AgSnMnTe3(001) surface (P21/m), film 9.3 angstroms in thickness / PBEsol+DMFT / largest lasting moment of a d shell in the paramagnet 3.880 μB / largest instantaneous moment of a d shell 3.983 μB
CdO(11-20) surface (P63/mmc), film 9.6 angstroms in thickness / MACE-MPA-0 (machine-learned potential) / surface energy 0.69 J/m² [experiment: CdO (Fm-3m): mean surface energy 0.5 J/m² (rough surface enthalpy from heat of dissolution of powder, heat of solution calorimetry)]
γ′-Ni3Al / PBEsol / net moment 0.17 μB per atom [experiment: saturation moment per atom 0.0575 μB (L12)]
Ga2NP (Cm), Cd incorporated on the Ga sublattice (site 1 of 6), sublattice concentration 1/12 / r²SCAN / substitution energy 1.45 eV
MgBi2Te4 (R-3m), neutral Te on the Bi site, simulation box of 28 atoms / HSE06+D3(BJ) / calculated widest gap near the Fermi level 0.294 eV / calculated gap between filled and empty levels 0.000 eV
HfIrGe (P63mc), neutral Hf vacancy, 36-atom cell, from the pure elements / HSE06 (remark: doubtful: it includes the strain energy of another functional's geometry) / defect formation energy 3.78 eV
HfPt2Se3Te3 (Cm) / rVV10 / energy of formation -0.56 eV per atom
2H-TaS2 (P63/mmc), sheet, 3 layers / rev-vdW-DF2 / calculated band gap 0.00 eV
pseudobrookite-type Sc2TiO5 / PBEsol / volume 12.4 Å³ per atom
Mg5HfAg4 (P4/mmm), (110) surface, 4.5 Å film / r²SCAN (remark: doubtful) / density of states within about 0.2 eV of the Fermi level 0.640 states/eV per atom
HfSbSe4 (C2/m) / rev-vdW-DF2 / density of states within about 0.4 eV of the Fermi level 0.349 states/eV per atom
VMo3, slab model of the (010) surface, ≈9-Å-thick layer, film plane {110} in the underlying cubic frame, outermost V exchanged for Ti / PBEsol / work function 4.66 eV
HfNi2As2 (P-3m1), neutral Hf on the Ni site, 30-atom host supercell, chemical potentials taken from the elemental phases / r²SCAN / defect formation energy 0.03 eV
MgCdZnTe3(010) surface (Imm2), film 8.9 angstroms in thickness / HSE06 / mean distance to the nearest neighbour 2.698 Å / distance between the film's outermost nuclei 7.301 Å / shortest distance between two atoms 2.611 Å
CaMg11Pd (C2/m), Cd incorporated on the Mg sublattice (next to 10 Mg), x_Cd = 4.55% / LAK / density of states within about 0.4 eV of the Fermi level 0.436 states/eV per atom
MnTiVSe4 (P1), Ru substituting for Ti, 1 in 4 / r²SCAN+rVV10 (remark: doubtful: it includes the strain energy of another functional's geometry) / substitution energy 2.84 eV
BaMo2WSe3 (P21/m) / optPBE-vdW / volume 23.1 Å³ per atom
InCl3, Y incorporated on the In sublattice in a sheet, sublattice concentration 1/8 / mTASK / ionization potential 8.90 eV
Ti2TaBi (P4/mmm) / PBEsol+DMFT / calculated band gap 0.00 eV
UB2O6 (C2) / rVV10 / volume 12.9 Å³ per atom [experiment: volume 12.88 Å³/atom (296 K, diffraction)]
Pt4Ag2Se7S (P1), middle pair / HSE06 (remark: doubtful: it includes the strain energy of another functional's geometry) / interaction energy of the pair (negative for attraction) 0.010 eV
K2Pb2AsSb (P3m1), (11-20) surface, 8.8 Å film / HSE06 / mean distance to the nearest neighbour 3.004 Å / distance between the film's outermost nuclei 8.134 Å / shortest distance between two atoms 2.667 Å
LaYAuZn (P4mm) / PBEsol (remark: without LO-TO splitting) / top optical phonon 143 cm⁻¹
TiCo4Ge6 (I-42m) / MACE-MPA-0 (machine-learned potential) (remark: without LO-TO splitting) / top optical phonon 299 cm⁻¹